DFT (r2SCAN) predicts that GeTe3 (P4/mmm) has a volume of 29.9 Å³ per atom.
As measured, Rb2SnCl6 (Fm-3m) has a volume of 28.94 Å³/atom (diffraction). DFT (r2SCAN) predicts that vacancy-ordered double perovskite Rb2SnCl6 has a volume of 29.3 Å³ per atom.
rVV10 gives ScFBrI (R3m) a volume of 23.6 Å³ per atom.
hybrid DFT (HSE06) predicts that ZrNi2P2 (I4/mmm) (-1% equibiaxial strain in (100)) has a volume of 12.6 Å³ per atom.
DFT (r2SCAN) predicts that Ca2Zn2AsS2Cl (Imm2) has a volume of 22.4 Å³ per atom.
DFT (PBEsol) predicts that GaB2As2Sb (P3m1) has a volume of 17.9 Å³ per atom.
PET-MAD-S 1.6 (machine-learned potential) predicts that Rb2CaCl2I2 (I4/mmm) has a volume of 38.4 Å³ per atom.
WC predicts that ScSn (Cmcm) has a volume of 23.0 Å³ per atom.